Calculated properties

| formula | symmetry | system | theory | remark | result | observed |
|---|---|---|---|---|---|---|
| tongbaite (chrome carbide) | - | - | AM05 | - | atomic volume 8.5 Å^3/atom | volume = 9.02 Å³/atom (diffraction) |
| B2 thallium bromide | - | - | optB88-vdW | - | bulk modulus K 25 GPa | bulk modulus = 22.5 GPa (298 K, adiabatic) |
| Lu2O3 | Ia-3 | - | r²SCAN+rVV10 | - | atomic volume 13.8 Å^3/atom | volume = 14.04 Å³/atom (diffraction) |
| cubic CdO (cadmium oxide) | Fm3̄m | - | PET-OMat (a learned potential that was trained on PBE), at its own relaxed structure and not DFT's | - | formation enthalpy -1.01 eV atom⁻¹ | formation enthalpy = -258.2 kJ/mol (fcc, 298 K) |
| 2MC-Sb₅O₇I | - | based on the r²SCAN-rVV10 crystal structure | r²SCAN0 | - | calculated band gap 4.50 eV | optical gap = 3.3 eV (2MC, single crystal, 298 K, optical absorption edge) |
| orthorhombic Co2 O5 Sr2 | Ima2 | - | r²SCAN0 | - | bulk modulus K 125 GPa | - |
| cubic rubidium calcium fluoride | - | - | HSEsol | - | formation enthalpy -3.60 eV atom⁻¹ | - |
| rock-salt lead selenide | - | - | LAK | - | atomic volume 31.7 Å^3/atom | volume = 28.67 Å³/atom (298 K, diffraction) |
| PbFCl-type strontium fluorochloride | - | - | r²SCAN+rVV10 | - | formation enthalpy -3.68 eV atom⁻¹ | - |
| orthorhombic Ba2 Hg1 S5 | Pnma | based on the r²SCAN-rVV10 crystal structure | G0W0@r²SCAN, plus r²SCAN's shift by spin-orbit coupling | - | calculated direct band gap 3.25 eV | - |
| defect chalcopyrite cadmium thiogallate | - | - | r²SCAN+rVV10 | - | formation enthalpy -0.84 eV atom⁻¹ | - |
| beta-alumina (NaAl₁₁O₁₇) | - | - | r²SCAN+D4 | - | lattice parameter a 5.584 angstrom; unit cell dimension c 22.527 angstrom | a = 5.602, c = 22.626 Å (diaoyudaoite, single crystal) |
| ZnWO4 | P2/c | on the r2SCAN structure | RPA | - | bulk modulus K 144 GPa | bulk modulus = 153 GPa (ultrasonic velocities) |
| P-phase sodium niobate | - | - | rev-vdW-DF2 | - | lattice parameter a 5.511 angstrom; lattice constant b 5.565 angstrom; unit cell dimension c 15.607 angstrom | a = 3.915 Å (perovskite, on the paper's own axes) |
| cubic GdB₆ (gadolinium hexaboride) | Pm3̄m | - | vdW-DF2 | in its own antiferromagnetic order | net spin moment 0.00 μ_B/atom | - |
| pyrite cobalt disulfide | - | - | revTPSS | - | formation enthalpy -0.36 eV atom⁻¹ | formation enthalpy = -153.1 kJ/mol (cubic, 298 K) |